Computed values

Formula	Space group	System	Theory	Volume [Å^3/atom]	observed
VNbO4	No. 65	(001)-layered antiferromagnetic order	GGA-PBEsol	11	-
GeSi7	No. 146	-4.5% isotropic strain within the (0001) plane	PET-OMat-S (machine-learned potential)	18	-
ZB indium(III) arsenide	-	+2% isotropic strain within the (001) plane	PET-OMat-S (machine-learned potential)	30	unstrained InAs (F-43m): volume 27.79 Å³/atom (diffraction)
B27 titanium monosilicide	-	+1.5% [100] uniaxial strain	PET-MAD-S 1.6 (machine-learned potential)	15	-
HfZrO4	Pmmn	+1.5% biaxial strain in the (001) plane	GGA-PBEsol	11	-
silver chromium disulfide	No. 160	+2% isotropic strain within the (0001) plane	PBE+U	20	unstrained AgCrS2 (R3m): volume 17.93 Å³/atom (4 K, diffraction)
Ni6InAs	No. 123	-	MACE-MPA-0 (machine-learned potential)	12	-
LaTiO2S	No. 123	-	PET-OMAD-S (machine-learned potential)	15	-